DFT-PBEsol run on CoCuO4Ti (Imma, #74), -0.5% biaxial strain parallel to (001) finished: mean atomic volume = 9.8 Å3/atom
PBE+D3(BJ) run on BrLi (P6_3/mmc, #194) finished: mean atomic volume = 19.8 Å3/atom; vs experiment: BrLi (Fm-3m): volume 20.81 Å³/atom (diffraction)
PET-MAD-S 1.6 (machine-learned potential) run on Nb2Ru9Ta (P4/mmm, #123), ε_[110] = -0.8%, uniaxial finished: mean atomic volume = 14.5 Å3/atom
PET-OMAD-S (machine-learned potential) run on W2GeSi3 (Amm2) finished: mean atomic volume = 13.8 Å3/atom
DFT-PBEsol run on As2In3Sb (I-4m2, #119) finished: mean atomic volume = 30.3 Å3/atom
DFT (r2SCAN) run on Cd2HgMgS4 (Cm, #8) finished: mean atomic volume = 24.9 Å3/atom
DFT (LDA) run on cubic BaCl2, ε_[001] = +1.5%, uniaxial finished: mean atomic volume = 30.5 Å3/atom; vs experiment: unstrained BaCl2 (Fm-3m): volume 32.95 Å³/atom (diffraction)
DFT-PBE run on AsGa, +0.75% biaxial strain parallel to (110) finished: mean atomic volume = 24.0 Å3/atom; vs experiment: unstrained AsGa (F-43m): volume 22.59 Å³/atom (diffraction)
SevenNet-l3i5 (machine-learned potential) run on CoNi3Si8 (Pm-3m, #221) finished: mean atomic volume = 13.2 Å3/atom
MACE-MPA-0 (machine-learned potential) run on Cu2InS4Sc (I-4, #82) finished: mean atomic volume = 21.7 Å3/atom
DFT (LDA) run on CsCl-type YZn, +2% biaxial strain parallel to (111) finished: mean atomic volume = 21.6 Å3/atom; vs experiment: unstrained YZn (Pm-3m): volume 22.56 Å³/atom (diffraction)
PET-OMat-S (machine-learned potential) run on TiPt2NiSi4 (Pm), -2% uniaxial strain along [010] finished: mean atomic volume = 14.6 Å3/atom